DFT results

γ-Ni₂SiO₄, substitutional Cu on the Ni site (CuNi), on 1 of 8 sublattice sites
functional: hybrid DFT (HSE06)
calculated largest Eg near the Fermi energy: 2.760 eV
calculated electronic gap between occupied and empty levels: 2.760 eV
net spin magnetic moment per cell: 15 μB
highest spin magnetic moment among all atomic sites: 1.743 μB

tetragonal MgZn₆O₇ (space group #119), substitutional Al on the Zn site (AlZn) (site 1 of 3), dopant: Al, 16.7%
functional: TASK
calculated largest Eg near the Fermi energy: 1.383 eV
calculated electronic gap between occupied and empty levels: 0.000 eV

rhombohedral Mg₃Ga₂O₆ (space group #160), neutral missing O atom (VO) (site 3 of 6), 33-atom simulation cell
functional: revPBE0
calculated largest Eg near the Fermi energy: 3.816 eV
calculated electronic gap between occupied and empty levels: 3.816 eV

rhombohedral FrKCl₂ (space group #166), substitutional Ba on the K site (BaK), on 1 of 7 sublattice sites
functional: BEEF-vdW
remark: doubtful: the moment doesn't fit the electron count, so bands are partly filled on this k-mesh
calculated largest Eg near the Fermi energy: 4.453 eV
calculated electronic gap between occupied and empty levels: 0.000 eV

tetragonal AgAlSnTe₄ (space group #82), neutral Ag-on-Al antisite (AgAl), 35-atom simulation cell
functional: MGGAC
calculated largest Eg near the Fermi energy: 0.903 eV
calculated electronic gap between occupied and empty levels: 0.000 eV

cobaltite (CoAsS), substitutional Te on the As site (TeAs), on 1 of 8 sublattice sites
functional: hybrid DFT (HSE06)
calculated largest Eg near the Fermi energy: 0.872 eV
calculated electronic gap between occupied and empty levels: 0.000 eV
net spin magnetic moment per cell: 1 μB
highest spin magnetic moment among all atomic sites: 0.420 μB
experiment: undoped CoAsS (cobaltite, Pca21): band gap = 0.6 eV (298 K)

hexagonal La₃AgSiSe₇ (space group #173), substitutional As on the Se site (AsSe) (site 1 of 3), on 1 of 28 sublattice sites
functional: hybrid DFT (HSE06)
calculated largest Eg near the Fermi energy: 1.523 eV
calculated electronic gap between occupied and empty levels: 0.799 eV
net spin magnetic moment per cell: 1 μB
highest spin magnetic moment among all atomic sites: 0.313 μB

rock-salt SrO (space group Fm-3m), As substituting for O, 1 in 16
functional: PBEsol+D3(BJ)
calculated largest Eg near the Fermi energy: 2.020 eV
calculated electronic gap between occupied and empty levels: 0.000 eV
experiment: undoped SrO (Fm-3m): band gap = 5.7 eV

Cu2HfSSe2 (space group P-1), neutral Xe interstitial, 24-atom cell
functional: r2SCAN50
remark: doubtful
calculated largest Eg near the Fermi energy: 2.734 eV

thiospinel Sc₂MnS₄, neutral missing Sc atom (VSc), 28-atom simulation cell
functional: r2SCAN+rVV10
remark: not the ground state
calculated largest Eg near the Fermi energy: 0.996 eV
calculated electronic gap between occupied and empty levels: 0.000 eV

triclinic Cd₃HgZnS₅ (space group #1)
functional: DFT (LDA)
calculated largest Eg near the Fermi energy: 0.554 eV
calculated electronic gap between occupied and empty levels: 0.554 eV

21R-SiC, substitutional Sn on the Si site (SnSi) (site 1 of 7), dopant: Sn, 14.3%
functional: GW (G₀W₀@r2SCAN)
calculated largest Eg near the Fermi energy: 1.326 eV
calculated electronic gap between occupied and empty levels: 1.326 eV
experiment: undoped SiC (21R, R3m): band gap = 2.86 eV (4.2 K, indirect, exciton gap (exciton binding energy not added))

monoclinic Ga₆PAs₄Sb (space group #8), neutral P-on-As antisite (PAs) (site 2 of 4), 36-atom simulation cell
functional: hybrid DFT (HSE06)
calculated largest Eg near the Fermi energy: 0.889 eV
calculated electronic gap between occupied and empty levels: 0.889 eV

tetragonal Mg₂CdZnO₄ (space group #115), substitutional Ag on the Zn site (AgZn), on 1 of 8 sublattice sites
functional: hybrid DFT (HSE06)
remark: doubtful
calculated largest Eg near the Fermi energy: 1.404 eV

Pb8S3SeTe4 (space group R-3m), neutral Se-on-Pb antisite (next to 3 S and 3 Te), 32-atom cell
functional: hybrid DFT (HSE06)
calculated largest Eg near the Fermi energy: 0.884 eV
calculated electronic gap between occupied and empty levels: 0.884 eV

hexagonal ThTl₂F₆ (space group #189)
functional: hybrid DFT (HSE06)
calculated largest Eg near the Fermi energy: 4.764 eV
calculated electronic gap between occupied and empty levels: 4.764 eV